DFT results

According to DFT (PBE), wurtzite SiGe (space group P63mc) (-1.5% uniaxial strain along [11-20]) (remark: without LO-TO splitting) has a top optical phonon of 402 cm⁻¹. Experimentally, Si0.5Ge0.5 (diamond-type random alloy, Fd-3m) has a highest zone-centre phonon of 490 cm⁻¹ (film, 300 K, Raman scattering). At the MACE-MPA-0 (machine-learned potential) level, alpha-WB (space group I41/amd) ((001) biaxial strain, ε = +0.8%) shows a volume of 11 Å³ per atom. In experiments on unstrained WB (I41/amd), the volume is 10.27 Å³/atom (diffraction). At the DFT-LDA level, CuTe (space group P63mc) shows a volume of 24 Å³ per atom. When CuTe (Pmmn) is measured, the volume is 22.45 Å³/atom (diffraction). At the GW (G₀W₀@PBE) level, InGa3P4 (space group R3m) (+2.4% uniaxial strain along [1-100]) shows a calculated band gap of 1.5 eV. According to r2SCAN meta-GGA, CsCl-type IrAl (remark: doubtful) has a density of states within about 0.2 eV of the Fermi level of 0.207 states/eV per atom and a mean Fermi velocity of 4.198 10⁵ m/s. At the DFT (PBEsol) level, Fe5Pt2Ni4Ag (space group Pmm2) (shear strain of +0.75% between the [010] and [001] directions) shows a density of states within about 0.4 eV of the Fermi level of 0.862 states/eV per atom, a spin polarisation near the Fermi level of -46.49 %, a largest spin moment on one atom of 2.798 μB, an energy relative to the unstrained cell of 0.300 meV/atom and a shear stress of 1.037 GPa. According to DFT (PBEsol), In4AsSb3 (space group Amm2) has an energy of formation of -0.1 eV per atom. According to DFT (PBEsol), HgZnSTe (space group P3m1) has a volume of 27 Å³ per atom. According to DFT (PBEsol), YGaAl6N8 (space group C2/m) has an energy of formation of -1.1 eV per atom. According to rev-vdW-DF2, WMoSe4 (space group P-6m2) (+2% biaxial strain in the (0001) plane) has a mean electron mass of 0.75 electron masses. According to PBE+D3(BJ), Bi2Te3 (space group R-3m) ((0001) biaxial strain, ε = +1%) has a calculated smallest direct gap of 0.195 eV. Measurements on unstrained Bi2Te3 (R-3m) find a smallest direct gap of 0.18 eV. At the TPSS level, NaCl-type HfC (+2% [001] uniaxial strain) shows a density of states within about 0.2 eV of the Fermi level of 0.142 states/eV per atom, an energy relative to the unstrained cell of 7.115 meV/atom and a uniaxial stress, positive in tension of 9.035 GPa. At the DFT (PBEsol) level, TaCrMo2N4 (space group P-6m2) (-0.75% [11-20] uniaxial strain) shows a volume of 10 Å³ per atom. At the vdW-DF-cx level, fluorite-type PtGa2 (space group Fm-3m) (+1.6% biaxial strain in the (001) plane, other dimensions held) shows a lowest optical phonon at the zone centre (negative if imaginary) of 156.6 cm⁻¹. According to PBE+D3(BJ), zinc-blende CdTe (space group F-43m) (remark: without LO-TO splitting) has a top optical phonon of 147 cm⁻¹. As measured, it has a highest zone-centre phonon of 141 cm⁻¹ (Raman scattering). At the DFT (PBEsol) level, Sr2MnFeO6 (space group P4/mmm) shows a volume of 11 Å³ per atom. At the r2SCAN meta-GGA level, W2CoPt (space group Pmm2) (under 4 GPa pressure) shows a density of states within about 0.2 eV of the Fermi level of 0.515 states/eV per atom and a mean Fermi velocity of 4.934 10⁵ m/s. According to DFT-LDA, FeMnCdPb (space group P4mm) (under 3 GPa pressure) has a density of states within about 0.2 eV of the Fermi level of 0.856 states/eV per atom, a mean Fermi velocity of 2.658 10⁵ m/s, a spin polarisation near the Fermi level of -65.26 % and a largest spin moment on one atom of 3.775 μB. At the PET-OMat-S (machine-learned potential) level, NaRb3H4 (space group Pmmm) shows an energy of formation of -0.1 eV per atom. According to GFN1-xTB (tight binding), SnGe3 (space group P-4m2) (+1% [110] uniaxial strain) has an energy relative to the unstrained cell of 0.532 meV/atom and a uniaxial stress, positive in tension of 0.614 GPa. According to DFT-LDA, InBN2 (space group P-4m2) (+1% [110] uniaxial strain) has a calculated smallest direct gap of 0.906 eV. At the rev-vdW-DF2 level, PbBr2 (space group Cmce) ((001) biaxial strain, ε = -1%) (remark: without LO-TO splitting) shows a top optical phonon of 148 cm⁻¹. According to DFT (PBE), RuMn3O8 (space group Pm) (+0.8% [100] uniaxial strain) (remark: not the ground state; doubtful) has a longest distance from Ru to its first shell of neighbours of 2.015 Å and a mean transverse strain of -0.271 %. At the WC level, a 2D sheet of WTe2 (under an in-plane biaxial strain of +3%) shows an electron affinity of 4.1 eV.